crystal, symmetry, system, lab value, functional, cell volume per atom [A^3/atom]
MoPtS4, C2/m, -, -, rev-vdW-DF2, 18.5
HfV2WO10, P4, at 2.5 GPa, -, PET-MAD-S 1.6 (machine-learned potential), 12.7
Pt3VZn2, P4/mmm, +1.6% equibiaxial strain in (001), -, r²SCAN, 14.4
CuMg2Ru, P4/mmm, +2% equibiaxial strain in (110), -, r²SCAN, 15.2
Br2Cl2RbY, R3m, -, -, PET-OMat-S (machine-learned potential), 33.1
BrIrSe, Pmmn, P = 1 GPa, -, LDA, 21.7
MoPt2Se5Te, P3m1, -, -, rVV10, 23.0
Mo3Pd2, I4/mmm, -, -, rMS-RPBEl, 15.1
FeCo2Ga, Fm-3m, at 4.5 GPa, FeCo2Ga (Fm-3m) at ambient pressure: volume 11.80 Å³/atom (diffraction), LDA, 10.6
GaNZr3, Cmcm, uniaxial strain ∥ [001]: -2%, -, GGA-PBEsol, 16.6
Ni2Si2TiW, P2_1/m, P = 10 GPa, -, PET-OMat-S (machine-learned potential), 12.4
TaTi2Se6, C2/m, -3.6% biaxial strain in the (001) plane, -, r²SCAN+D3(BJ), 21.9